crystal	symmetry	system	experimental value	method	calculated energy band gap [eV]
Al4 In1 Rh5	P4/mmm, No. 123	-	-	DFT-HSE06	0.00
BaSrZnBi2	Cmc21	-	-	M06-SX	0.39
Al4 In1 P1 Sb4	I-4, No. 82	-	-	r²SCAN+D3(BJ)	1.49
(0001)-oriented Al1 Cu4 surface	P-3m1, No. 164	20.3 Å thick layer	-	DFT-HSE06	0.00
Ga1 Ir2 Ta1	I4/mmm, No. 139	-	-	DFT-HSE06	0.00
(11-20)-oriented Ba1 Co1 F6 surface	R-3m, No. 166	3.6 Å thick layer	-	DFT-HSE06	3.05
Mg2YAs2	P-3m1	(10-11) surface, 13.1 Å film	-	DFT-PBEsol	0.00
Nb4 Ni1 Zr4	I4/mmm, No. 139	-	-	DFT-HSE06	0.00
Mg1 Rh2	-	film, in (10-10) orientation,, ca. 13 Å thick	-	DFT-HSE06	0.00
(100)-oriented Ag2 Au1 In2 Pd2 surface	C2/m, No. 12	13.7 Å thick layer	-	DFT-HSE06	0.00
LiAg4Zn4	I4/mmm	-	-	DFT-r2SCAN	0.00
Co1 Ni2 Pt1 Si2	P4mm, No. 99	-	-	DFT-HSE06	0.00
In2 S1 Te1	R3m, No. 160	nanosheet, 2-layer slab	-	HSE06+D3	1.26
(010)-oriented Mo5 Ti1 V6 surface	Cmmm, No. 65	12.9 Å thick layer	-	HSEsol	0.00
(311)-oriented bcc tantalum metal surface	-	4.5 Å thick layer	bulk Ta (Im-3m): band gap = 0 eV (a metal, no gap)	vdW-DF2	0.00
LuBiO3	Pnma	(100) surface, 12.2 Å film	-	DFT-HSE06	3.35
(100)-oriented F8 Ni2 Sr1 Zn1 surface	Cmmm, No. 65	10.2 Å thick layer	-	DFT-HSE06	4.78
(11-20)-oriented Al1 Ga2 Pt2 surface	P-3m1, No. 164	12.7 Å thick layer	-	DFT-r2SCAN	0.00
Y4ScCu5	P4/mmm	(110) surface, 9.6 Å film	-	HSE12	0.00
(010)-oriented Ag1 Br4 H2 Rb1 surface	I222, No. 23	4.0 Å thick layer	-	r²SCAN+D3(BJ)-ATM	4.07
(11-20)-oriented Co2 Ir1 Pt1 surface	R-3m, No. 166	5.3 Å thick layer	-	PBEsol+SOC	0.00
(100)-oriented Ag3 Br1 I2 surface	Imm2, No. 44	11.3 Å thick layer	-	DFT-HSE06	2.66
Cd2 Mg1 S2 Te1	P3m1, No. 156	-	-	PBEsol+D3	0.23
(001)-oriented Ir2 Rh1 surface	I4<sub>1</sub>/amd, No. 141	17.2 Å thick layer	-	DFT-HSE06	0.00